Computed values

[r2SCAN+D3(BJ)-ATM] tetragonal CaMgScAg3 in I4/mmm: D(E) averaged from about 0.4 eV below to about 0.4 eV above E_F = 0.539 states/eV per atom, ΔH_mix relative to Ca2ScAg3 (P4/mmm) and Mg2ScAg3 (P4/mmm) = 15.13 meV per atom
[optB88-vdW] rhombohedral RaPbSe2 in R-3m: CBM effective mass = 0.22 mₑ
[SevenNet-l3i5 (machine-learned potential)] monoclinic Nb3VC2Si2 in Pm: bulk modulus K = 172 GPa
[r2SCAN+D3(BJ)] Rb2AuCuSe2 in C2/m, -1% uniaxial strain along [100]: average high-frequency dielectric constant = 4.441, polarization-averaged long-wavelength refractive index = 2.107
[MACE-MPA-0+D3(BJ) (machine-learned potential)] tetragonal RbAgBr2 in P4/nmm (remark: without LO-TO splitting): highest optical phonon frequency at Γ = 169 cm-1
[PBEsol] rhombohedral NaAg2InCl6 in R3: CBM effective mass = 0.37 mₑ
[WC] orthorhombic K2NaLiZn2Te4 in C222: volume = 28.6 Å3/atom
[r2SCAN] alpha-PbO2-type GeO2, biaxially strained by +0.75% in the (001) plane: calculated E_g^dir = 2.707 eV; vs experiment: unstrained GeO2 (rutile, P42/mnm): band gap = 4.68 eV (10 K, optical absorption)
[r2SCAN] tetragonal Cs2HfBr5I in I4mm: volume = 38.5 Å3/atom
[optB86b-vdW] CaHfPt2Sn in I-4m2: heat of formation = -0.85 eV/atom
[MACE-MPA-0 (machine-learned potential)] rhombohedral BaLa2Fe in R3m: wavenumber of the lowest-lying optical phonon at the Brillouin zone centre (negative if imaginary) = -32.39 cm-1
[r2SCAN] tetragonal LaCa4Mg in P4/mmm, at the lattice parameters of SrCa4Mg: mean nearest-neighbor separation = 3.726 angstrom, avg. NN distance at the La site (12 neighbors) = 3.985 angstrom
[B3LYP+SOC] monoclinic SrN3Cl in P2_1/m: Hill-averaged shear modulus G_H = 20.12 GPa, polycrystalline Young's modulus (Hill) = 51.49 GPa, highest Gamma-point phonon wavenumber of the calculated cell = 2154 cm-1, ν_VRH = 0.279, polycrystalline longitudinal sound velocity = 4.628 km/s, S-wave velocity of the polycrystalline material = 2.561 km/s
[HISS] Heusler MnCo2Ge: D(E) averaged from about 0.2 eV below to about 0.2 eV above E_F = 0.395 states/eV per atom, spin polarization ratio near the Fermi energy = -51.48 %, maximum local spin moment = 4.180 μ_B; vs experiment: ordered moment = 3.6 μB (L21, for Mn)
[PBEsol+D3] orthorhombic InAlB2As4 in Pmm2 (remark: doubtful: the gap is so narrow that the bands may be crossed or inverted): calculated electronic band gap = 0.10 eV
[HSE06] trigonal Pd3AgCu2 in P-3m1, sheared by +2.4% between the [11-20] and [0001] axes: D(E) averaged from about 0.2 eV below to about 0.2 eV above E_F = 0.318 states/eV per atom, total energy per atom referenced to zero strain = 1.095 meV per atom, shear component of the stress tensor = 1.046 GPa
[PBEsol] Sc7GaN8 in I4/mmm: stiffness matrix element C44 = 164.8 GPa, ν_VRH = 0.204, polycrystalline longitudinal sound velocity = 9.450 km/s, S-wave velocity of the polycrystalline material = 5.764 km/s, θ_D^el = 853.0 K
[r2SCAN+D3(BJ)] tetragonal ZrTa3Si4Te4 in I4mm: unit-cell edge length a = 5.019 angstrom, c-axis lattice parameter = 20.21 angstrom, theoretical density = 8.198 g/cc, mean nearest-neighbor separation = 2.680 angstrom, shortest Zr–neighbor distance in the first coordination shell = 2.744 angstrom, first-shell Zr bond distance (max.) = 2.869 angstrom
[SevenNet-0 (machine-learned potential)] tetragonal Ti2ZnAl in P4/mmm: volume = 15.6 Å3/atom
[PBEsol] BaNi2P2 in I4/mmm, +2.4% biaxial strain in the (001) plane (remark: without LO-TO splitting): highest optical phonon frequency at Γ = 335 cm-1
[r2SCAN] rhombohedral Mo2Cr3Fe in R-3m, +3% strain applied along the [11-20] axis: unit-cell edge length a = 4.688 angstrom, c-axis lattice parameter = 11.79 angstrom, theoretical density = 8.787 g/cc, mean nearest-neighbor separation = 2.483 angstrom, shortest Mo–neighbor distance in the first coordination shell = 2.736 angstrom, first-shell Mo bond distance (max.) = 2.946 angstrom
[LDA (VWN)] Sn7GeAs8Se8 in P2, at 4 GPa: calculated E_g^dir = 1.004 eV
[HISS] monoclinic La2SnGe in Pm: calculated electronic band gap = 0.00 eV
[PBEsol] tetragonal Cs4RbCuO2S in P4/mmm: heat of formation = -1.04 eV/atom